Simulation summary

We ran DFT (PBE) on Pb2SbNbO6 (space group P4/mmm) and found that its density of states N(E) averaged over approximately EF ± 0.2 eV is 0.222 states/eV per atom.

We ran r2SCAN meta-GGA on W3Ta2Ti (space group P2/m) (+1.2% biaxial strain in the (100) plane) and found that its density of states N(E) averaged over approximately EF ± 0.2 eV is 0.915 states/eV per atom, its E_strained − E_unstrained is 5.457 meV atom⁻¹ and its half-trace of the in-plane stress tensor (compression negative) is 4.296 GPa.

We ran r2SCAN meta-GGA on ordered PbGe1.5Si1.5 (space group Cm) (remark: doubtful) and found that its density of states N(E) averaged over approximately EF ± 0.2 eV is 0.038 states/eV per atom.

When a sheet of CoO2 (+3.2% uniaxial strain in its plane, at right angles to a shortest lattice vector, other dimensions held) is calculated with WC, the density of states N(E) averaged over approximately EF ± 0.2 eV is 0.691 states/eV per atom, the spin polarisation near the Fermi level is -81.63 % and the largest single-site spin moment (m_max) is 0.740 Bohr magnetons.

When SbNiS3 (space group C2/m) is calculated with optB86b-vdW, the density of states N(E) averaged over approximately EF ± 0.2 eV is 0.497 states/eV per atom.

We ran DFT-LDA on fluorite-type cobalt disilicide (space group Fm-3m) and found that its density of states N(E) averaged over approximately EF ± 0.2 eV is 0.334 states/eV per atom and its mean Fermi velocity ⟨vF⟩ is 7.609 10⁵ m/s.

When rock-salt InSe (space group Fm-3m) is calculated with DFT (PBEsol), the density of states N(E) averaged over approximately EF ± 0.2 eV is 0.480 states/eV per atom and the mean Fermi velocity ⟨vF⟩ is 8.774 10⁵ m/s.

We ran DFT (PBEsol) on Ni3Ag3Al2 (space group Pmm2) (+2% biaxial strain in the (001) plane, other dimensions held) and found that its density of states N(E) averaged over approximately EF ± 0.2 eV is 0.603 states/eV per atom.

We ran PBE+D3(BJ) on SnPbAs2 (space group R3m) (on the lattice of PbGeAs2) and found that its density of states N(E) averaged over approximately EF ± 0.2 eV is 0.230 states/eV per atom and its mean Fermi velocity ⟨vF⟩ is 3.934 10⁵ m/s.

We ran DFT (PBEsol) on VWO4 (space group Cmmm) and found that its density of states N(E) averaged over approximately EF ± 0.2 eV is 0.500 states/eV per atom, its spin polarisation near the Fermi level is 47.66 % and its largest single-site spin moment (m_max) is 1.574 Bohr magnetons.

We ran DFT (PBEsol) on HgCdSTe (space group P4/mmm) (at 1.5 GPa) and found that its density of states N(E) averaged over approximately EF ± 0.2 eV is 0.302 states/eV per atom and its mean Fermi velocity ⟨vF⟩ is 7.370 10⁵ m/s.

When HfNb4C5 (space group R-3m) (+2.4% biaxial strain in the (0001) plane) is calculated with vdW-DF-C09 (remark: doubtful), the density of states N(E) averaged over approximately EF ± 0.2 eV is 0.241 states/eV per atom.

We ran DFT (PBEsol) on ordered WGe0.5Si1.5 (space group Amm2) (+1% uniaxial strain along [100]) (remark: doubtful: the k-mesh, or the interpolation on it, may be too coarse) and found that its density of states N(E) averaged over approximately EF ± 0.2 eV is 0.123 states/eV per atom.

When manganese(II) sulfide (space group P63/mmc) is calculated with DFT (PBE) (remark: not the ground state), the density of states N(E) averaged over approximately EF ± 0.2 eV is 0.667 states/eV per atom, the mean Fermi velocity ⟨vF⟩ is 3.459 10⁵ m/s, the spin polarisation near the Fermi level is 21.73 % and the largest single-site spin moment (m_max) is 3.792 Bohr magnetons. In the lab, MnS (α, Fm-3m) shows an ordered moment of 5 μB (for Mn, low temperature, neutron diffraction).

When ordered Ca0.75Sr0.25 (space group P63/mmc) is calculated with PBE+D3 (remark: doubtful), the density of states N(E) averaged over approximately EF ± 0.2 eV is 1.078 states/eV per atom.

We ran DFT (PBEsol) on PdZrGeSi (space group Pm) (on the lattice of ZrNiGeSi) and found that its density of states N(E) averaged over approximately EF ± 0.2 eV is 0.492 states/eV per atom.

When TaPt3 (space group Pmmn) (-3% biaxial strain in the (001) plane) is calculated with revTPSS, the density of states N(E) averaged over approximately EF ± 0.2 eV is 0.560 states/eV per atom.

When VGeSi (space group I4mm) is calculated with DFT (PBE), the density of states N(E) averaged over approximately EF ± 0.2 eV is 0.436 states/eV per atom and the mean Fermi velocity ⟨vF⟩ is 4.754 10⁵ m/s.

We ran PBEsol+SOC on ordered W0.5Mo0.5N (space group P-3m1) (+2.25% shear strain between [1-100] and [0001]) and found that its density of states N(E) averaged over approximately EF ± 0.2 eV is 0.439 states/eV per atom and its mean Fermi velocity ⟨vF⟩ is 7.188 10⁵ m/s.

When ordered TiGe0.5Si1.5 (space group C2) (-3% biaxial strain in the (001) plane) is calculated with DFT (PBE), the density of states N(E) averaged over approximately EF ± 0.2 eV is 0.373 states/eV per atom.

We ran revPBE on Ba2FeTaO6 (space group P4/mmm) (on the lattice of Ba2ScTaO6) and found that its density of states N(E) averaged over approximately EF ± 0.2 eV is 0.209 states/eV per atom, its spin polarisation near the Fermi level is -57.11 % and its largest single-site spin moment (m_max) is 3.663 Bohr magnetons.

When B1 lanthanum arsenide (-1% biaxial strain in the (001) plane) is calculated with DFT (PBEsol) (remark: doubtful), the density of states N(E) averaged over approximately EF ± 0.2 eV is 0.120 states/eV per atom.

We ran PBEsol+D3 on copper(II) selenide (space group P42/mmc) and found that its density of states N(E) averaged over approximately EF ± 0.2 eV is 0.324 states/eV per atom and its mean Fermi velocity ⟨vF⟩ is 7.913 10⁵ m/s.

When titanium monosilicide (space group Cmmm) (+3% biaxial strain in the (001) plane) is calculated with DFT-LDA, the density of states N(E) averaged over approximately EF ± 0.2 eV is 0.613 states/eV per atom and the half-trace of the in-plane stress tensor (compression negative) is 5.706 GPa.

We ran revTPSS on Cu (space group Fm-3m) and found that its density of states N(E) averaged over approximately EF ± 0.2 eV is 0.292 states/eV per atom, its mean Fermi velocity ⟨vF⟩ is 11.05 10⁵ m/s, its Hill-averaged shear modulus GH is 66.78 GPa, its aggregate Young's modulus Y (VRH) is 178.1 GPa, its single-crystal elastic constant C11 is 222.2 GPa and its single-crystal elastic constant C12 is 156.1 GPa. As measured, it has a shear modulus of 44.1 GPa (291 K), a Young's modulus of 120 GPa (293 K, soft), a C11 of 176 GPa (single crystal, 0 K) and a C12 of 121.4 GPa (single crystal, 300 K).

We ran DFT (PBEsol) on Ta2TiCN2 (space group P-6m2) (on the lattice of TiW2CN2) and found that its density of states N(E) averaged over approximately EF ± 0.2 eV is 0.598 states/eV per atom, its spin polarisation near the Fermi level is -2.95 %, its directionally averaged bare plasma frequency is 4.587 eV, its ħω_p,ab is 4.968 eV, its c-axis Drude plasma frequency is 3.711 eV and its ρ0λ averaged over transport directions is 9.013 10⁻¹⁶ Ω m².

When V2Re3CoGa2 (space group R3m) (on the lattice of V2Mn3CoGa2) is calculated with DFT (PBEsol), the density of states N(E) averaged over approximately EF ± 0.2 eV is 0.576 states/eV per atom.

We ran DFT (PBE) on ordered Cd0.5Hg0.5Te (space group P-6m2) (started as P-6m2) (remark: doubtful) and found that its density of states N(E) averaged over approximately EF ± 0.2 eV is 0.223 states/eV per atom.

We ran DFT (PBEsol) on an ultrathin sheet of tantalum disulfide (+2% biaxial strain in its plane) and found that its density of states N(E) averaged over approximately EF ± 0.2 eV is 0.766 states/eV per atom, its E_strained − E_unstrained is 11.66 meV atom⁻¹ and its mean in-plane stress (σxx + σyy)/2 (negative in compression) is 3.045 N/m.

When Sn2Ni3Cu2 (space group Cm) (+2.4% biaxial strain in the (100) plane) is calculated with DFT-LDA, the density of states N(E) averaged over approximately EF ± 0.2 eV is 0.626 states/eV per atom.

We ran DFT-LDA on SnAlZn3Ag3 (space group Pm) (remark: doubtful) and found that its density of states N(E) averaged over approximately EF ± 0.2 eV is 0.282 states/eV per atom.

When NiPd2RuGe2 (space group P-4m2) is calculated with r2SCAN meta-GGA, the density of states N(E) averaged over approximately EF ± 0.2 eV is 0.704 states/eV per atom.